DFT results

| Formula | Symmetry | System | expt. | Functional | Remark | Result |
|---|---|---|---|---|---|---|
| VWPd4 | P4/mmm | (110) surface, 3.9 Å film | - | r²SCAN | - | work function 4.55 eV |
| TiMoAl6 | #123 | neutral nitrogen at an interstitial site, 32-atom supercell, elemental reference states | - | PET-MAD-S 1.6 (machine-learned potential) | - | formation enthalpy -0.14 eV |
| cadmium pyrophosphate | #2 | neutral missing phosphorus atom (site 1 of 2), 44-atom simulation cell | - | HSE | - | calculated maximum gap around the Fermi energy 3.064 eV; calculated HOMO-LUMO energy gap ΔEHL 3.064 eV; net magnetic moment of the simulation cell (spin only) 1 μ_B; highest spin magnetic moment among all atomic sites 0.341 μ_B |
| Cu2MoSe4 | I-42m | - | - | rVV10 | - | incompressibility 30 GPa |
| TiHf2TaSe8 | #12 | antimony replacing selenium (next to 1 Hf and 2 Ta), 1 out of 24 | - | rVV10 | - | DOS near EF (about ±0.4 eV) 0.385 states/eV per atom |
| silver(I) carbonate | #174 | indium replacing carbon (site 3 of 3), 1 out of 6 | Ag2CO3 (P21/m): optical gap 2.36 eV (from a Tauc plot for an indirect gap, at an unstated temperature, by diffuse reflectance, on a powder) | HSE | doubtful: it relaxed to a cell whose proportions differ from the given one's by over 8% | calculated maximum gap around the Fermi energy 1.260 eV; calculated HOMO-LUMO energy gap ΔEHL 0.069 eV; net magnetic moment of the simulation cell (spin only) 1 μ_B; highest spin magnetic moment among all atomic sites 0.070 μ_B |
| Lu2Zr2O7 | #12 | (110)-oriented surface, thickness t = 16.3 Å | - | r2SCAN+rVV10 | doubtful: it includes the strain energy of another functional's geometry | specific surface energy 1.48 J/m^2 |
| Y6Si2SbTe3 | #2 | germanium replacing silicon, 1 out of 6 | - | HSE | - | DOS near EF (about ±0.4 eV) 0.202 states/eV per atom |